BiSbTe3, ultrathin sheet by r2SCAN+D4 (remark: doubtful: it includes the strain energy of another functional's geometry) -> ΔH_f -0.14 eV per atom
ScAg2Mg in Fm-3m by PBEsol -> ΔH_f -0.31 eV per atom
SbNbC2, ultrathin sheet, 180°-twisted bilayer, Sb-on-Nb stacking by PBE+D3(BJ) (remark: doubtful) -> work function Φ 4.55 eV
NbP in I41md, tetragonal by r²SCAN -> average volume per atom 16.1 Å3/atom
Hf2ZrCN2 in P3m1, trigonal by PBEsol -> electronic density of states near the Fermi level (within about 0.4 eV) 0.267 states/eV per atom
MgCdZn2S4 in P3m1, trigonal, superlattice with 2/2 periodicity by PBE (remark: doubtful: it includes the strain energy of another functional's geometry) -> ΔH_f -0.88 eV per atom
BaSrMn2O6 in P-6m2, hexagonal, superlattice with 1/1 periodicity by PBE+U -> net spin moment 0.60 Bohr magnetons per atom
NaLiAl2S4 in P3m1, trigonal, superlattice with 2/2 periodicity by SevenNet-l3i5 (machine-learned potential) -> average volume per atom 22.3 Å3/atom
CoPd in P-6m2, hexagonal, superlattice with 1/1 periodicity by PBEsol -> net spin moment 1.11 Bohr magnetons per atom [measured: CoPd (alloy, Fm-3m): saturation moment per atom 1.165 μB (magnetic induction)]
HfTiV2C2N2 in P4/mmm, tetragonal, superlattice with 2/2 periodicity by PET-OMat-S (machine-learned potential) -> average volume per atom 10.2 Å3/atom
ScInN2 in I41/amd, tetragonal by SevenNet-0+D3(BJ) (machine-learned potential) -> average volume per atom 12.0 Å3/atom
Si, ultrathin sheet, untwisted bilayer, Si facing a hollow of the other layer by rev-vdW-DF2 -> interlayer binding energy of the bilayer 1.098 J/m2
AlGaSb2 in C222, orthorhombic by PBEsol -> ΔH_f 0.02 eV per atom
Bi2FeRuO6 in R3, 1 + 1 superlattice by WC -> spin polarization near the Fermi level 1.59 %, maximum spin magnetic moment on a single atom 3.507 Bohr magnetons
ZrSSe, sheet, two layers, parallel, S over Zr by HSEsol (remark: doubtful) -> ionisation energy 6.33 eV
In4N2SbAs in Pmm2, 1 + 1 superlattice by MACE-MPA-0 (machine-learned potential) -> ΔH_f 0.13 eV per atom
Bi2Te2S, ultrathin sheet, 180°-twisted bilayer, Te-on-S stacking by r2SCAN+rVV10 -> conduction band minimum below the vacuum level 4.52 eV
Fe2MnCoPd2Ni2 in Pmmm, orthorhombic, superlattice with 1/1 periodicity by PBEsol -> electronic density of states near the Fermi level (within about 0.4 eV) 0.999 states/eV per atom, spin polarization near the Fermi level -22.77 %, maximum spin magnetic moment on a single atom 3.069 Bohr magnetons
SnSb in P6/mmm, hexagonal, superlattice with 3/3 periodicity by PBEsol -> average volume per atom 27.4 Å3/atom [measured: SnSb (Fm-3m): volume 28.79 Å³/atom (diffraction)]
BaSrCuO2Br in R3m, rhombohedral, superlattice with 1/1 periodicity by MACE-MPA-0+D3(BJ) (machine-learned potential) -> bulk modulus B_0 44 GPa
CdF2, ultrathin sheet by PBE+D3(BJ) -> cell length a 3.523 Å, mean nearest-neighbor separation 2.271 Å, thickness d from the bottommost to the topmost atom 2.023 Å
zinc-blende AlP by LDA -> average volume per atom 20.2 Å3/atom
InGaTe2, sheet, two layers, turned 180°, Te over In by MS2 (remark: doubtful) -> conduction band minimum below the vacuum level 4.18 eV
AuBiPCl in R3m, rhombohedral by rSCAN -> electronic density of states near the Fermi level (within about 0.4 eV) 0.478 states/eV per atom
GaS, ultrathin sheet, parallel bilayer, S-on-S stacking by r2SCAN+D3(BJ) -> ionisation energy 6.37 eV
NbWSe2Te2 in P3m1, trigonal by PBE+D3(BJ) -> ΔH_f -0.45 eV per atom
ZnSnO3 in R3m, rhombohedral by PBE (remark: doubtful: it includes the strain energy of another functional's geometry) -> ΔH_f -1.36 eV per atom
InGaSSe, ultrathin sheet by MACE-MPA-0+D3(BJ) (machine-learned potential) -> ΔH_f -0.50 eV per atom
MoSeTe, ultrathin sheet, untwisted bilayer, Se facing a hollow of the other layer by LDA -> interlayer binding energy of the bilayer 0.220 J/m2
V3Mn3Pb2 in P-6m2 by r²SCAN (remark: doubtful: it includes the strain energy of another functional's geometry) -> ΔH_f 0.31 eV per atom
BiSbSe3, ultrathin sheet, 2L, θ = 180°, Se atop Se by HSE06+D3(BJ) (remark: doubtful) -> conduction band minimum below the vacuum level 4.77 eV
PbTl2GeTe2, ultrathin sheet, 180°-twisted bilayer, Te-on-Tl stacking by PBE+D3(BJ) (remark: doubtful) -> work function Φ 4.99 eV